DFT results

Task: estimate the r²SCAN+U result for Sr3LaCo2Fe2O12 (space group R3).
Answer: formation energy from the elements -2.2 eV per atom

Task: estimate the r²SCAN+rVV10 result for the barium indium oxide BaIn2O4 (space group Fd-3m).
Answer: density 6.43 g/cm3, formation energy with respect to competing phases 85 meV/atom and cohesive energy per atom 4.86 eV per atom

Task: estimate the PBE against the same mixture result for Cd(OH)Cl·4H2O (space group P1) (compare: mixture).
Answer: ΔE_PBE vs. competing-phase mixture 27 meV/atom

Task: estimate the DFT (r2SCAN) result for Mg (space group I4/mmm).
Answer: average volume per atom 23 Å3/atom
Measurements on Mg (P63/mmc) find a volume of 23.79 Å³/atom (diffraction).

Q: What does hybrid DFT (HSE06) give for the barium rhodium iridium nitride Ba2RhIrN2 (space group P42/mnm)?
A: The calculated band gap is 0.0 eV.

Q: What does hybrid DFT (HSE06) give for the lithium iron oxide Li2FeO3 (space group Cc)?
A: The average volume per atom is 8 Å3/atom.

Task: estimate the r²SCAN+rVV10 result for Pb2C2O4F2 (space group C2/m).
Answer: density 6.21 g/cm3, formation energy with respect to competing phases 72 meV/atom and cohesive energy per atom 5.16 eV per atom

Q: What does r²SCAN+U fit to orders give for the rubidium chromium fluoride RbCrF6 (space group R-3)?
A: The spin-wave bandwidth (total-energy mapping method) is 1 meV, the paramagnetic Curie temperature θ_p by total-energy mapping of magnetic orders is 1 K and the spin stiffness D (fit to magnetic orderings) is 2 meV Å².

Task: estimate the DFT (r2SCAN) result for the Ce-Mn compound CeMn2 (space group Fd-3m).
Answer: formation energy from the elements 0.0 eV per atom

Task: estimate the DFT (r2SCAN) result for Gd5Ru2O12 (space group C2/m).
Answer: net spin moment 0.0 Bohr magnetons per atom

Q: What does DFT (r2SCAN) give for Li2CO3 (space group Cm)?
A: The net spin moment is 0.0 Bohr magnetons per atom.

Task: estimate the DFT-PBE result for the iron nickel germanide FeNiGe (space group Pnma).
Answer: average volume per atom 12 Å3/atom